Simulation summary

ordered Sn₀.₂₅Si₀.₂₅Ge₀.₅ (P3m1); PBEsol; density of states within about 0.4 eV of the Fermi level: 0.093 states/eV per atom
bcc wolfram; PBEsol; density of states within about 0.4 eV of the Fermi level: 0.474 states/eV per atom; Drude plasma energy (mean over directions): 7.778 eV; resistivity times mean free path, ρλ (mean over directions): 7.958 10⁻¹⁶ Ω m² [measured: plasma energy = 6.41 eV (Drude fit by eye to infrared optical constants); W (Im-3m): product of resistivity and mean free path = 10.1 10⁻¹⁶ Ω m² (film, by Fuchs' model, Fuchs-Sondheimer fit of resistivity against thickness)]
face-centered cubic palladium; PBEsol (remark: doubtful); density of states within about 0.4 eV of the Fermi level: 1.636 states/eV per atom
MnFeNi2Ge2 (P-6m2), 2 + 2 superlattice; r2SCAN; density of states within about 0.4 eV of the Fermi level: 0.611 states/eV per atom; spin polarisation near the Fermi level: -47.18 %; largest spin moment on one atom: 3.606 μB
Al₂Ga₂N₂PAs (Pm), (1+1) SL; PW91; density of states within about 0.4 eV of the Fermi level: 0.104 states/eV per atom
PdPtGeSi (P21), 2 + 2 superlattice; PBE; density of states within about 0.4 eV of the Fermi level: 0.290 states/eV per atom
fluorite-type cobalt disilicide; LDA; density of states within about 0.4 eV of the Fermi level: 0.342 states/eV per atom
vanadium tantalum carbide VTaC₂ (R3̄m); PBEsol; density of states within about 0.4 eV of the Fermi level: 0.428 states/eV per atom